## Gd3Al5O12 (Ia-3d)
PBEsol ΔSCF, scaled to measurement results
estimated lowest 4f→5d absorption energy of Ce³⁺: 2.58 eV

## Sr2BN2F (Pnma, orthorhombic)
r2SCAN+U ΔSCF, scaled to measurement results
estimated lowest 4f→5d absorption energy of Ce³⁺: 2.69 eV

## LaYB2O6 (P-1, triclinic)
PBEsol ΔSCF, scaled to measurement results
estimated lowest 4f→5d absorption energy of Ce³⁺: 3.41 eV

## Sr4CaMgAl4N8 (C2, monoclinic)
PBEsol ΔSCF, scaled to measurement results
estimated lowest 4f→5d absorption energy of Ce³⁺: 2.04 eV

## Ba2SiSe2S2 (P2_1/m, monoclinic)
PBEsol ΔSCF, scaled to measurement results
estimated lowest 4f→5d absorption energy of Ce³⁺: 3.27 eV

## Ba2YAlO5 (P2_1/m, monoclinic), site: Ba
r2SCAN+U ΔSCF, scaled to measurement results
estimated lowest 4f→5d absorption energy of Ce³⁺: 3.33 eV

## Ba2Sr4AlSiO9F (I-4, tetragonal)
r2SCAN+U ΔSCF, scaled to measurement results
estimated lowest 4f→5d absorption energy of Ce³⁺: 3.16 eV

## Li2SrAl2O2N2 (P4_2/m, tetragonal)
r2SCAN+U ΔSCF, scaled to measurement results
estimated lowest 4f→5d absorption energy of Ce³⁺: 2.52 eV

## LaMgAlSiN4 (P3_1, trigonal)
r2SCAN+U ΔSCF, scaled to measurement results
estimated lowest 4f→5d absorption energy of Ce³⁺: 2.26 eV

## LiYGaPN4 (I-4)
r2SCAN+U ΔSCF, scaled to measurement results
estimated lowest 4f→5d absorption energy of Ce³⁺: 2.83 eV

## BaCaSiO4 (Pnma, orthorhombic)
r2SCAN+U ΔSCF, scaled to measurement results
remark: in a strongly distorted host
estimated lowest 4f→5d absorption energy of Ce³⁺: 3.39 eV